DFT results

compound, symmetry, experiment, method, result
triclinic Pb₂(HF₂)(PF₆)F₂, "P1̄, no. 2", -, r2SCAN+rVV10, valence-band density-of-states effective mass 4.1 m_0; effective density of states at the valence band edge at 300 K 2.1e+20 cm⁻³; energy separation ΔE to the next valence band 0.53 eV
tetragonal ZrTiCo, "P4/nmm, no. 129", -, DFT (r2SCAN), bulk modulus 142 GPa
monoclinic C₁₆H₁₄I₂N₂, "P2₁/c, no. 14", -, r2SCAN+rVV10, m_e* 4.60 m_0
triclinic (C₄H₈O₂S₂)(C₄H₆O₄), "P1̄, no. 2", -, r2SCAN+rVV10, m_h at 3° to [100] 4.4 m_0; hole effective mass at 3° from the normal to the ab plane 17 m_0; hole effective mass m_h* at 4° from the b* axis 48 m_0
nickelpicromerite (K₂Ni(SO₄)₂·6H₂O), -, -, r2SCAN+U, m_h at 12° to [100] 5.0 m_0; hole effective mass at 12° from the normal to the ab plane 12 m_0
C10H14Cl2N2O2Pd, P-1, -, r2SCAN+rVV10, nitrogen 2p occupation number per atom 3.3; centre of gravity of the occupied N 2p states with respect to the top of the valence band -5.19 eV; hydrogen 1s occupation number per atom 0.6; centre of gravity of the occupied H 1s states with respect to the top of the valence band -5.06 eV; palladium 4d occupation number per atom 8.7; centre of gravity of the occupied Pd 4d states with respect to the top of the valence band -1.72 eV
tetragonal NaZnCrO₄, "I4̄, no. 82", -, r2SCAN+U, m_e* (DOS) 2.8 m_0; conduction-band effective DOS at 300 K 1.2e+20 cm⁻³; ΔE to next CB (same spin) 1.66 eV; energy separation to the opposite-spin conduction band minimum 0.88 eV; hole effective mass 3.5 m_0; valence-band density-of-states effective mass 6.4 m_0
rhombohedral Cr₂Rh₂N, "R3̄m, no. 166", -, DFT (r2SCAN), volume scaling exponent of the magnetic moment 1.96; K 211 GPa
orthorhombic RuGe, "Pnma, no. 62", -, DFT (r2SCAN), "unscreened plasma frequency 3.29 eV; root-mean-square Fermi velocity 2.87 ×10⁵ m/s; electrical resistivity times electron MFP 14.1 ×10⁻¹⁶ Ω m²; ω_p,min 3.01 eV; plasma frequency along the direction where it is highest 3.42 eV; product of bulk resistivity and mean free path (ρ_0λ) along the optimal axis 13.0 ×10⁻¹⁶ Ω m²"
MgS, P42/mnm, "MgS (Fm-3m): bulk modulus 78.9 GPa (powder, high-pressure equation of state)", DFT (r2SCAN), slope of E_g versus pressure 74.8 meV/GPa; theoretical band-gap deformation potential dE_g/d ln V -3.97 eV; theoretical volume deformation potential of the minimum direct band gap -3.97 eV; K 53.0 GPa
rhombohedral NaMg₄Bi₃, "R3̄m, no. 166", -, r2SCAN+rVV10, bismuth 6s occupation number per atom 1.8; centre of gravity of the occupied Bi 6s states with respect to the top of the valence band -10.60 eV; bismuth 6p occupation number per atom 4.8; centre of gravity of the occupied Bi 6p states with respect to the top of the valence band -2.05 eV
orthorhombic Ca₄CuZn₃, "Pmm2, no. 25", -, DFT (r2SCAN), hyperbolic bandwidth 0.00 eV; mean imaginary dielectric constant ε₂ due to interband transitions at wavelengths of 800 to 2500 nm 30
triclinic CaGd₄O₇, "P1̄, no. 2", -, DFT (r2SCAN), elastic constant C24 15.1 GPa; elastic constant C25 0.2 GPa; elastic constant C26 -0.4 GPa; elastic constant C34 15.7 GPa; elastic constant C35 -0.4 GPa; elastic constant C36 -0.3 GPa
Ca2YbSb2, P-3m1, -, r2SCAN+rVV10, average Bader volume per Ca atom 16.3 Å3; average Bader volume per Yb atom 20.4 Å3; average Bader volume per Sb atom 55.1 Å3
hexagonal BaRh₃Si₂, "P6/mmm, no. 191", -, DFT (r2SCAN), reflectivity (450 nm) 48 %; reflectivity (550 nm) 58 %; reflectivity (633 nm) 58 %; reflectivity (650 nm) 57 %
hexagonal Zr₂CrFe₃, "P6₃/mmc, no. 194", -, DFT (r2SCAN), reflectivity (450 nm) 57 %; reflectivity (550 nm) 57 %; reflectivity (633 nm) 60 %; reflectivity (650 nm) 61 %
SmCo2Ge2, I4/mmm, -, DFT (r2SCAN), "ε″ (interband, 3 eV) 10; ε″ (interband, 5 eV) 9.9"
trigonal UCu₂As₂, "P3̄m1, no. 164", -, DFT (r2SCAN), magnitude of C_Q(As) 8.78 MHz; highest As NQR frequency 4.39 MHz
PdSe2Cl6, C2/c, -, hybrid DFT (HSE06), theoretical band-gap energy 2.6 eV
orthorhombic Y₃SnSe₂, "Immm, no. 71", -, r2SCAN+rVV10, Y 4d partial density of states at the Fermi level per eV per Y atom 0.46; Sn 5s partial density of states at the Fermi level per eV per Sn atom 0.004; Sn 5p partial density of states at the Fermi level per eV per Sn atom 0.16; Se 4p partial density of states at the Fermi level per eV per Se atom 0.056
Mg8Pt2Ag, Imm2, -, DFT (r2SCAN), real permittivity ε′ at 633 nm -15; dielectric loss factor ε″ at 633 nm wavelength 17
triclinic C₂₈H₂₆Cu₂N₆S₄, "P1̄, no. 2", -, r2SCAN+rVV10, bulk-to-shear modulus ratio 2.65; P-wave velocity V_P 3.81 km s⁻¹; speed of sound (transverse waves) 1.91 km s⁻¹; average speed of sound 2.14 km s⁻¹; Debye temperature T_D 292 K; theoretical minimum κ_L 0.89 W m-1 K-1
La3Mg7Cu4, C2/m, -, DFT (r2SCAN), reflectivity (450 nm) 58 %; reflectivity (550 nm) 66 %; reflectivity (633 nm) 67 %; reflectivity (650 nm) 68 %
RbAuO2, Cmcm, -, r2SCAN shifted to the HSE06 gap, "n (E ∥ a, λ = 589 nm) 1.62; index of refraction for b-polarized light (589 nm) 1.95; refractive index n in the crystallographic c direction at λ = 589 nm 2.12"